Calculated properties

A neutral Se-on-Ag antisite defect (Se$_{Ag}$) (site 2 of 2) in ZrAg$_2$Rb$_2$Se$_2$Te$_2$ (C2, #5) (simulation box of 36 atoms) was studied in DFT-r2SCAN, where its calculated largest energy gap near the Fermi level equals 1.295 eV and its calculated E$_{gap}$ (HOMO-LUMO) equals 0.143 eV. A neutral Al-on-Ti antisite defect (Al$_{Ti}$) in Al$_7$Ti (P2/m, #10) (simulation box of 32 atoms) was studied in DFT-HSE06, where its density of states within about 0.4 eV of the Fermi energy equals 0.372 states/eV per atom. the (110) ReSrF$_6$ surface (Fm$\bar{3}$m, #225) (film thickness 9.2 Å) was studied in DFT-r2SCAN, where its magnetic moment equals 0.38 μB/atom. A neutral vacancy on the La sublattice (V$_{La}$) in PbLa$_2$I$_2$ (R$\bar{3}$m, #166) (simulation box of 35 atoms) was studied in DSH, where its total spin magnetic moment of the cell equals 1 μB and its highest spin moment of any atom equals 0.068 μB. Within DFT (LDA), a neutral vacancy on the N sublattice (V$_{N}$) (site 1 of 2) in AlInScN$_3$ (C2/c, #15) (36-atom cell, chemical potentials of the pure elements) (remark: doubtful: it includes the strain energy of another functional's geometry) is found to have an energy of formation of 3.79 eV. Hf substituting for Zr (site 2 of 3) in Zr3S2Te4 (P3m1) (1 in 12) was studied in rVV10 (remark: doubtful), where its density of states within about 0.4 eV of the Fermi energy equals 0.331 states/eV per atom. Within DFT-HSE06, Zr5Pb3P (P63/mcm) is found to have a density of states within about 0.4 eV of the Fermi energy of 0.425 states/eV per atom. Within DFT-r2SCAN, a Ti-on-vanadium substitution (Ti$_{V}$) in V$_2$CaO$_4$ (I4$_1$/amd, #141) (sublattice concentration 1/8) is found to have an a of 6.068 angstrom, a lattice parameter c of 9.126 angstrom, a ⟨d⟩ from the doped site to its 6 NNs of 1.993 angstrom and a relative change in volume per atom of 0.420 %. Within DFT-HSE06, the (101) surface of Y5Sn3 (I4/mcm) (5.4 Å film) is found to have a density of states within about 0.2 eV of the Fermi energy of 0.597 states/eV per atom. the (100) BaI$_4$ surface (P$\bar{1}$, #2) (film thickness 5.7 Å) was studied in MS1, where its ionization energy equals 6.52 eV. the (110) CoFe$_3$Mn surface (Imm2, #44) (film thickness 4.0 Å) was studied in DFT-PBEsol (remark: doubtful), where its magnetic moment equals 0.78 μB/atom. Within WC, Ag2Al2Se3S (C2) (remark: doubtful: it includes the strain energy of another functional's geometry) is found to have an energy relative to the composition-weighted average of AgAlS$_2$ and AgAlSe$_2$ in their I$\bar{4}$2d forms of 2.103 meV atom⁻¹. Within DFT-HSE06, In$_3$P$_2$As (Pmn2$_1$, #31) is found to have a V/N of 26.6 Å³/atom. Within SevenNet-l3i5 (machine-learned potential), the (110) GaNi$_5$Ir$_2$ surface (Fmmm, #69) (film thickness 6.3 Å) is found to have a surface energy σ of 2.10 J/m^2. VZr$_2$Se$_6$ (R$\bar{3}$, #148) was studied in DFT (LDA), where its magnetic moment equals 0.12 μB/atom. Within DFT-HSE06, Ga4AlP3As2 (F222) is found to have a calculated band gap of 2.17 eV. When bulk Ta2Si (I4/mcm) is measured, the band gap is 0 eV (metallic, no gap). the (100) ditantalum silicide surface (I4/mcm, #140) (film thickness 6.1 Å) was studied in DFT-r2SCAN, where its calculated band gap equals 0.00 eV. Within GW (G0W0@PBEsol), Ga2Al5As7 (Imm2) is found to have a calculated largest energy gap near the Fermi level of 1.779 eV and a calculated E$_{gap}$ (HOMO-LUMO) of 1.779 eV. A Fe-on-Ni substitution (Fe$_{Ni}$) in Ni$_2$Rh$_7$ (P$\bar{3}$1m, #162) (sublattice concentration 1/6) was studied in r²SCAN+rVV10, where its substitution energy E$_{sub}$ equals -0.51 eV. When TiLiCsF6 (Pbcn) is measured, the volume is 15.73 Å³/atom (295 K, diffraction). Within DFT-HSE06, TiLiCsF$_6$ (P312, #149) is found to have a V/N of 17.5 Å³/atom. Within TM, the (110) V$_2$Ti$_2$ZrN$_5$ surface (I4/mmm, #139) (film thickness 8.5 Å) is found to have a work function φ of 2.84 eV. Within HISS, terbium vanadate (I4$_1$/amd, #141) is found to have a calculated band gap of 4.34 eV. Within DFT-HSE06, the (010) surface of CuSnBiTe3 (P21/m) (4.2 Å film) is found to have a calculated band gap of 1.45 eV. Within DFT-HSE06, the (001) ZrTl$_2$Br$_6$ surface (C2/m, #12) (film thickness 12.2 Å) is found to have a mean nearest-neighbour distance of 2.781 angstrom, a vertical distance between the film's topmost and bottommost nuclei of 10.39 angstrom and a minimum nearest-neighbour distance of 2.567 angstrom. A B-on-C substitution (B$_{C}$) (next to 3 Ta and 3 W) in Mo$_2$WTaC$_4$ (P3m1, #156) (sublattice concentration 1/16) was studied in DFT-PBEsol, where its density of states within about 0.4 eV of the Fermi energy equals 0.386 states/eV per atom. Within r²SCAN+SOC, the (110) surface of Co4Zn (I4/m) (3.9 Å film) is found to have a magnetic moment of 1.48 μB/atom. Within DFT-r2SCAN, a B-on-S substitution (B$_{S}$) in PdZr$_2$S$_4$ (I4$_1$/amd, #141) (sublattice concentration 1/16) (remark: doubtful: the moment doesn't fit the electron count, so bands are partly filled on this k-mesh) is found to have a calculated E$_{gap}$ (HOMO-LUMO) of 0.000 eV. Within r²SCAN-L, a neutral vacancy on the N sublattice (V$_{N}$) (next to 2 Cr, 1 Hf and 3 Zr) in Cr$_2$Zr$_2$HfN$_5$ (C2/m, #12) (simulation box of 30 atoms) is found to have a density of states within about 0.4 eV of the Fermi energy of 0.369 states/eV per atom, a degree of spin polarisation around E$_F$ of 9.43 %, a total spin magnetic moment of the cell of 15.37 μB and a highest spin moment of any atom of 2.785 μB. the (10$\bar{1}$1) Pt$_4$Rh surface (R$\bar{3}$m, #166) (film thickness 4.8 Å) was studied in DFT-r2SCAN, where its mean nearest-neighbour distance equals 2.559 angstrom, its vertical distance between the film's topmost and bottommost nuclei equals 3.390 angstrom and its minimum nearest-neighbour distance equals 2.531 angstrom. Hf4Pt4AlInSb2 (I-4) was studied in PBE0, where its calculated band gap equals 1.89 eV. Within PET-OMat-S+D3(BJ) (machine-learned potential), ordered In$_{0.8}$Ga$_{0.2}$P$_{0.2}$Sb$_{0.8}$ (Cm, #8) is found to have a bulk modulus B of 46 GPa. Within DFT-PBEsol, a Cd-on-In substitution (Cd$_{In}$) (next to 1 P and 3 Sb) in ordered In$_{0.4}$Al$_{0.6}$P$_{0.6}$Sb$_{0.4}$ (R3m, #160) (sublattice concentration 1/8) is found to have a substitution energy E$_{sub}$ of -0.10 eV.